| crystal | symmetry | method | volume [Å³/atom] | measured |
|---|---|---|---|---|
| La5Mg8Si8 | C2/m | r²SCAN | 23.8 | - |
| In3 Mg1 Pd3 | R-3m | r²SCAN | 19.0 | - |
| Nb1 Pt1 Ru1 | Cmcm | r²SCAN | 15.5 | - |
| Ce1 Na1 O7 P2 | Pnma | r2SCAN+U | 13.2 | - |
| O6 Pt1 Rh1 Sr2 | C2/m | r²SCAN | 12.3 | - |
| BaPtIn6 | P4/mmm | r²SCAN | 26.5 | - |
| Al2 Au1 Mg3 Y3 | P-62m | r²SCAN | 23.3 | - |
| As2 Ni2 O8 Ra1 | R-3 | r2SCAN+U | 13.4 | - |
| ScPd2Zn | P4/mmm | r²SCAN | 15.8 | - |
| Mg1 Pd4 Sn3 Sr2 | P-4m2 | r²SCAN | 23.0 | - |
| Br4 In1 V1 | C2/m | r2SCAN+U+rVV10 | 28.6 | - |
| Cl8 Ge2 Mn1 Na1 | P-1 | r2SCAN+U+rVV10 | 25.1 | - |
| Ca2AgIn | Fm-3m | r²SCAN | 26.8 | - |
| Al2 Rh1 Sr2 | R-3m | r²SCAN | 30.4 | - |
| Cs2 Cu2 K4 O5 | C2/m | r²SCAN | 20.6 | - |
| O3 Rb2 Te1 | P-3 | r²SCAN | 22.9 | O3 Rb2 Te1 (C2/m): volume 22.73 Å³/atom (diffraction) |
| Au1 Ba2 Sb1 | P4/mmm | r2SCAN+rVV10 | 34.6 | - |
| K2SrCu(NO2)6 | Fmmm | r²SCAN | 13.4 | volume 13.56 Å³/atom (diffraction) |
| C2H3CuN4 | P21/c | r2SCAN+rVV10 | 9.2 | volume 10.10 Å³/atom (293 K, diffraction) |
| K2 Pa1 Se4 U1 | P2/m | r2SCAN+rVV10 | 29.2 | - |
| Ag8 Sn1 Zn2 | C2/m | r²SCAN | 18.1 | - |
| Ba2 Bi1 Pd2 | C2/c | r2SCAN+rVV10 | 28.1 | - |
| Cd1 Cl2 Fe2 I6 | P-3 | r2SCAN+U+rVV10 | 39.1 | - |
| Ni4 Sn2 Y1 | I4/mcm | r²SCAN | 16.0 | - |